SrLaPt2Zn2 (P-3m1) by GGA-PBEsol → volume 22.3 Å³/atom
Be$_5$Pt intermetallic (F-43m), -2.4% isotropic strain within the (001) plane by MS2 → volume 8.5 Å³/atom
titanium niobium tungsten nitride Ti$_2$NbW$_3$N$_6$ (R3) by PET-OMat-S (machine-learned potential) → volume 10.2 Å³/atom
As$_2$In$_2$ORb$_2$ (C2/m) by SevenNet-l3i5+D3(BJ) (machine-learned potential) → volume 27.2 Å³/atom
CaMgInZn$_2$ intermetallic (F222) by PET-OMAD-S (machine-learned potential) → volume 21.5 Å³/atom
In5P2AsSb2 (R3m) by HISS → volume 29.2 Å³/atom
Al (Fm-3m) by SevenNet-0 (machine-learned potential) → volume 16.5 Å³/atom; vs lab value: volume = 16.60 Å³/atom (diffraction)
TlO3Br (R3m) by BEEF-vdW → volume 20.9 Å³/atom